Compound; Symmetry; Case; Theory; Remark; Volume per atom [Å^3/atom]; lab value
Ge5NiTaTi; P4/mmm, tetragonal; -; SevenNet-0 (machine-learned potential); -; 15.9; -
C8H14O4; P1, triclinic; -; rVV10; -; 8.1; volume 8.53 Å³/atom (296 K, diffraction)
C14H12N2S4; P-1, triclinic; under 2 GPa; HSE06+D3; -; 10.2; -
La2LiO6Ru; P21/c, monoclinic; +1.2% isotropic strain within the (001) plane; DFT (PBEsol); -; 12.2; unstrained La2LiO6Ru (P21/c): volume 12.20 Å³/atom (diffraction)
MoNi2TaTi2; P4mm, tetragonal; -; BLYP; -; 15.3; -
AlLa2NiO6; R-3, rhombohedral; -; r2SCAN meta-GGA; -; 11.1; -
Ge3Si3Sn2; Amm2, orthorhombic; -; SCAN+rVV10; -; 24.2; -
NbTa2V4W2; C2/m, monoclinic; -; r2SCAN meta-GGA; -; 15.5; -
Ti3Ni4Ge4; Immm; at 9 GPa; PET-OMat-S (machine-learned potential); -; 13.3; -
Cd6SnSiNF; F-43m; -; DFT-LDA; -; 18.8; -
CoGe2V; P4/nmm, tetragonal; -; HSE06 hybrid DFT; -; 13.3; -
CsCl-type RhIn; Pm-3m; -1.5% biaxial strain in the (001) plane; DFT (PBEsol); -; 16.3; unstrained RhIn (Pm-3m): volume 16.32 Å³/atom (diffraction)
Pd2RuSc4Zn; R-3m, rhombohedral; -; MACE-MPA-0 (machine-learned potential); -; 17.8; -
aluminum diboride; P6/mmm, hexagonal; -; r2SCAN+D3(BJ)-ATM; -; 8.4; -
germanium carbide; P3m1, trigonal; -; rev-vdW-DF2; -; 12.8; -
Al3AsInP3; Pmm2, orthorhombic; -; PET-MAD-S 1.6 (machine-learned potential); -; 22.3; -
Ge3SeSn2Te4; Imm2, orthorhombic; +3% isotropic strain within the (001) plane; DFT (PBEsol); -; 28.3; -
Pb2ZnWO6; Fm-3m; -; PET-OMat-S (machine-learned potential); -; 13.3; -
Cd3Pb2Se4Te; R3m; -; PET-OMAD-S+D3(BJ) (machine-learned potential); -; 32.1; -
L12 Fe3Ga; -; -; WC; -; 11.8; volume 12.45 Å³/atom (diffraction)
Ga5IrNb; P4/mmm, tetragonal; -; mBEEF; -; 16.0; -
La3N3Ni2P2; I4/mmm, tetragonal; -; r2SCAN meta-GGA; -; 15.5; -
PtZn; Pmmn, orthorhombic; -; HISS; -; 14.5; PtZn (P4/mmm): volume 14.40 Å³/atom (diffraction)
Ca2O8V3; C2/m, monoclinic; -0.75% isotropic strain within the (001) plane; DFT (PBEsol); -; 11.6; -
O6OsRhSr2; R-3, rhombohedral; -; DFT (PBEsol); -; 12.1; -
HfSbV; I4/mmm, tetragonal; +1% isotropic strain within the (110) plane; BEEF-vdW; -; 19.8; -
Ba4Co4SiGe3; I4mm; -0.5% biaxial strain in the (001) plane; r2SCAN meta-GGA; -; 26.8; -
Al3Fe5; Cmmm, orthorhombic; uniaxially strained by -0.75% along [001]; PET-OMat-S (machine-learned potential); -; 11.6; -
Al2CrGe2Nb3; P3m1, trigonal; -; HSE06 hybrid DFT; "not the ground state; doubtful"; 16.8; -
ORbS2V2; P4/mmm, tetragonal; -; DFT-LDA; -; 17.1; -
AlO6ScY2; R-3, rhombohedral; uniaxially strained by +0.8% along [0001]; DFT (PBEsol); -; 11.3; -
InPt2; P63/mmc, hexagonal; under 15 GPa; DFT (PBEsol); -; 15.6; -